DFT results

Formula, Symmetry, System, Theory, Remark, Result, lab value
tetragonal HfVN2, "P4/mmm, #123", FM, PBEsol, -, a-axis lattice constant 3.060 angstrom; c-axis length 4.334 angstrom; calculated density 10.53 g/cc; ⟨dNN⟩ 2.164 angstrom, -
HfTiO4, P-421m, +0.5% uniaxial strain along [100], PBE, -, c-axis length 6.197 angstrom; calculated density 6.867 g/cc; ⟨dNN⟩ 1.986 angstrom; shortest center-to-vertex distance in the O coordination polyhedron 1.949 angstrom; largest O–ligand distance in the first coordination shell 2.093 angstrom; mean strain normal to the load axis -0.178 %, unstrained HfTiO4 (Pbcn): density 7.21 g/cm³
3C-SiC, F-43m, -1% biaxial strain in the (001) plane, PBE, without LO-TO splitting, top zone-centre optical mode 789 cm^-1, "unstrained SiC (3C (zinc blende), F-43m): highest zone-centre phonon 797.5 cm⁻¹ (292 K, FTIR reflectance)"
tetragonal CdAlInTe4, "I-4, #82", at p = 2 GPa, PBEsol, -, volume per atom 31.0 Å3/atom, -